Calculated properties

When BiNbO₄ (No. 36) is calculated with LDA, the theoretical band gap is 2.2 eV. In the lab, BiNbO4 (phase not stated) shows a band gap of 2.6 eV.
When the neutral Al self-interstitial (Alᵢ) in CaPd₄Al₆ (No. 187) (33-site supercell, all Δμ = 0 relative to the elemental phases) is calculated with PBEsol, the formation energy is 1.2 eV.
When ordered Ba₀.₂₅Ca₀.₇₅Se (No. 123) is calculated with r²SCAN, the theoretical widest gap near the Fermi level is 2.384 eV and the theoretical gap between filled and empty levels is 2.384 eV.
We ran r2SCAN+D3(BJ) on Si on the Al site (Si_Al) (site 1 of 3) in ordered In₀.₁₂₅Ga₀.₅Al₀.₃₇₅Se (No. 156) (substituted fraction x = 1/12) and found that its lattice constant a is 3.783 Å, its lattice constant c is 32.55 Å, its mean distance from the doped site to its 4 nearest neighbours is 2.425 Å and its change in volume per atom is -0.164 %.
We ran HSE06 on a BaAgSbSe₃(010) slab (No. 11) (slab thickness = 8.5 Å) and found that its electron affinity is 3.0 eV.
When ZrCo₅ (No. 216) is calculated with PBEsol+DMFT, the largest lasting moment of a d shell in the paramagnet is 1.534 μB and the largest instantaneous moment of a d shell is 1.829 μB.
We ran PBEsol on In₂Se (No. 194) and found that its formation energy is -0.3 eV per atom.
When a sheet of TeAsCl (No. 186) (1L) is calculated with HISS, the theoretical smallest direct gap is 2.978 eV and the hole mass (harmonic mean over directions) is 0.801 m_e.
We ran r²SCAN on Co2Pd6Ni (Fmmm) and found that its density of states within about 0.2 eV of the Fermi level is 0.775 states/eV per atom, its spin polarisation near the Fermi level is -62.25 % and its largest spin moment on one atom is 2.266 μB.
When Cd on the In site (Cd_In) (6-fold site) in NiIn₃ (No. 136) (substituted fraction x = 1/24) is calculated with r2SCAN+SOC (remark: doubtful: it includes the strain energy of another functional's geometry), the substitution energy is -0.1 eV.
We ran PBEsol on Ir substituting for Sr in cubic SrTiO3 (Pm-3m) (1 in 8) (remark: doubtful: the cell's symmetry or starting geometry may have kept it from a lower structure) and found that its theoretical widest gap near the Fermi level is 0.493 eV and its theoretical gap between filled and empty levels is 0.342 eV. Experimentally, undoped SrTiO3 (Pm-3m) has a band gap of 3.2 eV (powder, photoelectrochemical photocurrent spectrum).
We ran PBEsol+SOC on a Rh₄Co(110) slab (No. 87) (slab thickness = 4.2 Å) and found that its work function is 4.7 eV.
We ran PBEsol on PtAg₇ (No. 225) and found that its density of states within about 0.4 eV of the Fermi level is 0.238 states/eV per atom.
We ran LDA on W on the Sc site (W_Sc) (next to 3 C) in Sc₈C₃O (No. 166) (substituted fraction x = 1/16) and found that its density of states within about 0.4 eV of the Fermi level is 0.724 states/eV per atom.
We ran MACE-MPA-0 (machine-learned potential) on Ga on the Zn site (Ga_Zn) (4-fold site) in LaZn₃N₃ (No. 194) (substituted fraction x = 1/18) and found that its substitution energy is -0.2 eV.
When a neutral vacancy on the Zn sublattice (v_Zn) in V₂Co₂Zn (No. 127) (30-atom simulation cell) is calculated with PBEsol, the density of states within about 0.4 eV of the Fermi level is 0.867 states/eV per atom.
When a (101) film of BaCo₂N₂ (thickness ≈ 8 Å, indices referred to the ordered cell, Fe substituted for the outermost Co) is calculated with WC, the work function is 2.7 eV.
We ran r²SCAN on Ca₂FeReO₆ (No. 14) (remark: doubtful) and found that its net magnetic moment is 0.3 μB per atom. Experimentally, it has a saturation moment per atom of 0.24 μB (double perovskite).
We ran PBEsol+DMFT on a sheet of MoTlOI₄ (No. 5) (1L) (remark: not the ground state) and found that its largest lasting moment of a d shell in the paramagnet is 0.943 μB and its largest instantaneous moment of a d shell is 1.796 μB.
When As on the N site (As_N) (site 2 of 8) in Zn₃In₂Ge₃N₈ (No. 6) (substituted fraction x = 1/16) is calculated with HSE06, the theoretical widest gap near the Fermi level is 1.124 eV and the theoretical gap between filled and empty levels is 1.124 eV.
When an In₂S₂Se(001) slab (No. 15) (slab thickness = 6.0 Å) is calculated with HSE06, the mean distance to the nearest neighbour is 2.472 Å, the distance between the film's outermost nuclei is 3.453 Å and the shortest distance between two atoms is 2.404 Å.
When a Bi₂Te₂Se(010) slab (No. 11) (slab thickness = 10.8 Å) is calculated with PBEsol (remark: doubtful: the cell's symmetry or starting geometry may have kept it from a lower structure), the theoretical band gap is 0.2 eV. Measurements on bulk Bi2Te2Se (R-3m) find a band gap of 0.3 eV.
When Hf on the Gd site (Hf_Gd) in Gd₂Ti₂O₇ (No. 227) (substituted fraction x = 1/8) is calculated with HSE06 (remark: doubtful: it includes the strain energy of another functional's geometry), the substitution energy is 1.4 eV.
When YAgS₂ (No. 113) is calculated with PBEsol, the bulk modulus is 71 GPa.
We ran PBEsol+SOC on a (001) film of YS (thickness of about 11 Å, with substitution of the outermost Y by Lu) and found that its work function is 2.5 eV.
When the (11-20) surface of V2PdAgS4 (P-3m1) (7.8 Å film) is calculated with PBEsol, the density of states within about 0.2 eV of the Fermi level is 0.622 states/eV per atom, the spin polarisation near the Fermi level is 43.34 % and the largest spin moment on one atom is 0.955 μB.
When Ge on the Sn site (Ge_Sn) in PbSnSSe (No. 166) (substituted fraction x = 1/8) is calculated with r2SCAN0 (remark: doubtful: the cells may differ in a second way, such as a distortion that only some of them made, so their differences needn't come from the stated change), the theoretical widest gap near the Fermi level is 1.256 eV and the theoretical gap between filled and empty levels is 1.256 eV.
We ran HSE06 on Zn₈BS₉ (No. 8) (short dopant–dopant distance) (remark: doubtful: it includes the strain energy of another functional's geometry) and found that its interaction energy of the pair (negative for attraction) is -1.147 eV.
We ran PBEsol on BaSrNH (No. 8) and found that its bulk modulus is 38 GPa.
We ran PET-MAD-S 1.6 (machine-learned potential) on a neutral Hf vacancy (site 2 of 4) in Hf4Zr3C7 (R3m) (42-atom cell, from the pure elements) and found that its formation energy is 9.4 eV.
We ran HSE06 on the (10-10) surface of beta-Nb2C (P-31m) (20.2 Å film) (remark: doubtful: it includes the strain energy of another functional's geometry) and found that its surface energy is 3.2 J/m².
We ran LAK on Mg substituting for Zr in ZrS (P4/nmm) (25% Mg) (remark: doubtful: it relaxed to a cell whose proportions differ from the given one's by over 8%) and found that its density of states within about 0.4 eV of the Fermi level is 0.221 states/eV per atom.